First-principles data

TaFePtPd (space group I-4m2, No. 119), under biaxial strain of -1% in the (001) plane by PBEsol+DMFT -> largest long-lived d-shell local moment in the paramagnetic state 1.922 μB, highest instantaneous on-site magnetic moment of the d electrons 2.360 μB, mass enhancement factor 3.655
GaSb2O4Br (space group P4/mmm, No. 123) by HSE06 -> strong-absorption onset (α = 10 μm⁻¹) 3.831 eV, optical reflectance for 589 nm light 17.36 %, refractive index n (λ = 589 nm) 2.429, extinction coefficient k at 589 nm 0.000, refractive index n (λ = 193 nm) 2.784, extinction coefficient k at 193 nm 2.074
Zr2Ag3 (space group I4/mmm, No. 139) by r2SCAN -> ρλ along the c-axis 23.75 10⁻¹⁶ Ω m²
CdHgZn2Se4 (space group Cm, No. 8), -1% axial strain in the [100] direction by Stillinger-Weber (force field) (remark: without LO-TO splitting) -> highest phonon wavenumber at q = 0 (without LO–TO splitting) 317 1/cm
La3TeS2 (space group P-3m1, No. 164) by PBEsol -> elastic tensor component C33 104.2 GPa, elastic tensor component C44 62.89 GPa, isotropically averaged Drude plasma energy 3.730 eV, ħω_p,ab 3.760 eV, ħω_p,c 3.670 eV, ρ_0λ averaged over transport directions 18.81 10⁻¹⁶ Ω m²
beta-bismuth tetratitanate by PET-OMat-S (machine-learned potential) -> volume per atom 12.6 Å³/atom [experiment: volume = 12.24 Å³/atom (diffraction)]
ZrSnPt3Se10 (space group P3m1, No. 156), pressure: 1.5 GPa by GFN1-xTB (tight binding) (remark: doubtful: it relaxed to a cell whose proportions differ from the given one's by over 8%) -> volume per atom 19.6 Å³/atom
Sc2AsPSe8 (space group P1, No. 1), at the lattice parameters of Au2AsPSe8 by PET-MAD-S 1.6+D3(BJ) (machine-learned potential) (remark: without LO-TO splitting) -> highest phonon wavenumber at q = 0 (without LO–TO splitting) 443 1/cm
Cs2Te5 (space group C2/m, No. 12) by PBEsol -> formation energy from the elements -0.56 eV atom⁻¹
TiMnRhGe (space group F-43m, No. 216) by r2SCAN -> lowest optical phonon frequency at Γ (imaginary shown as negative) 215.0 1/cm
gold (space group Fm-3m, No. 225), +1.5% axial strain in the [111] direction by PBEsol -> density of states within about 0.2 eV of the Fermi energy 0.285 states/eV per atom, Fermi-surface average of v_F 13.36 10⁵ m/s, isotropically averaged Drude plasma energy 8.943 eV, ħω_p,ab 8.982 eV, ħω_p,c 8.865 eV, ρ_0λ averaged over transport directions 8.355 10⁻¹⁶ Ω m² [experiment: unstrained Au (Fm-3m): plasma energy = 9 eV (Drude, interband term separate), plasma energy = 8.89 eV (Drude fit to optical data)]
In2Ga5N7 (space group R3m, No. 160) by r2SCAN -> directionally averaged hole effective mass (harmonic mean) 0.431 mₑ
CaCd2PdPt (space group Cmcm, No. 63), at the lattice parameters of CaMg2PdPt by PET-MAD-S 1.6 (machine-learned potential) (remark: without LO-TO splitting) -> highest phonon wavenumber at q = 0 (without LO–TO splitting) 238 1/cm
Ag3AuC4N4S4 (space group Pm) by r2SCAN -> formation energy from the elements 0.24 eV atom⁻¹
Ca3AuN (space group Pm-3m, No. 221) by PET-MAD-S 1.6 (machine-learned potential) (remark: without LO-TO splitting) -> highest phonon wavenumber at q = 0 (without LO–TO splitting) 340 1/cm
B2NP (space group R3m, No. 160), under biaxial strain of +0.75% in the (0001) plane by LAK -> calculated energy gap 1.02 eV